crystal; space group; system; measured; theory; remark; result
Rb2Ag(CN)2; P-1; gap: HSE06, wavelength: 589, thickness: 500; -; HSE06, changed by as much as spin-orbit coupling changes PBE's; -; theoretical band gap with spin-orbit coupling 3.31 eV
UPt4Hg; F-43m; -; -; PBE; -; formation energy -0.53 eV/atom
Li2CoBr2Cl2; Cmmm; -; -; HSE06; -; net magnetic moment 0.00 μB/atom
La2ThSnTe3; Cc; -; -; r²SCAN+rVV10; -; net magnetic moment 0.00 μB/atom
KTcCl6; I-4; -; -; r²SCAN+rVV10; -; volume 26.9 Å³/atom
K7LiSi8; Pa-3; -; -; HSE06; -; theoretical least direct gap 2.35 eV
Rb2Eu2OTe2; I4/mmm; -; -; r²SCAN+rVV10; -; "density 5.46 g/cm³; energy above competing phases 40 meV/atom; cohesive energy 3.97 eV/atom; states at Fermi level 0.05 per eV per atom"
TlFeCl3F; Amm2; -; -; r²SCAN+U+rVV10; -; volume 24.2 Å³/atom
CaZrTeO6; Pc; -; -; r2SCAN; -; formation energy -2.49 eV/atom
Rb6OI2; Fm-3m; -; -; r²SCAN+rVV10; -; volume 45.5 Å³/atom
Li6BN3; R-3; -; -; r2SCAN; -; volume 8.8 Å³/atom
Hf2ZrO6; P-3m1; -; -; r²SCAN, under hydrostatic pressure; -; bulk modulus under hydrostatic pressure 266 GPa
FeGa3O6; Cm; -; -; r2SCAN; -; volume 10.7 Å³/atom
CoSnO3 (cobalt metastannate); R3c; -; -; r²SCAN+U; -; "largest altermagnetic splitting 0.20 eV; lead of the best altermagnetic order over the best other 5.2 meV per magnetic atom"
Rb2MnV2O7; C2/m; -; -; r²SCAN+U; the magnetic order is undecided; "largest atomic moment 4.23 μB; magnetisation 0.29 T; lead of parallel spins over the best other order 0.0 meV per magnetic atom"
Cs3Au3SbAs; P21/m; -; -; HSE06; -; theoretical band gap 1.76 eV
ThTiO4; I4_1/amd; -; -; r2SCAN; -; theoretical band gap 4.33 eV
Ca2Lu2S5; Cm; -; -; r²SCAN+rVV10; -; "density 4.80 g/cm³; cohesive energy 5.61 eV/atom"
Sc5Ta4N6; P-3m1; -; -; r2SCAN; -; formation energy -1.63 eV/atom
Ti3Cr3BP2; P-62m; -; -; r2SCAN; -; "density 5.60 g/cm³; energy above competing phases 27 meV/atom; cohesive energy 4.99 eV/atom; states at Fermi level 0.64 per eV per atom"
TaMn4GaAl2; I4/mmm; -; -; r2SCAN; -; "largest atomic moment 3.34 μB; magnetisation 1.20 T; size of the spin polarisation at Fermi level 51 %; lead of parallel spins over the best other order 85 meV per magnetic atom"
SiH3F3·H2O; P2_1; -; -; r²SCAN+D3; -; volume 11.4 Å³/atom
Na5GaO4; P42mc; -; -; r2SCAN; -; net magnetic moment 0.00 μB/atom
ZnSb2O6 (zinc antimonate); P-31m; -; ZnSb2O6 (P42/mnm): band gap 3.31 eV (single crystal, 295 K, UV-vis absorption edge); HSE06; -; theoretical least direct gap 3.62 eV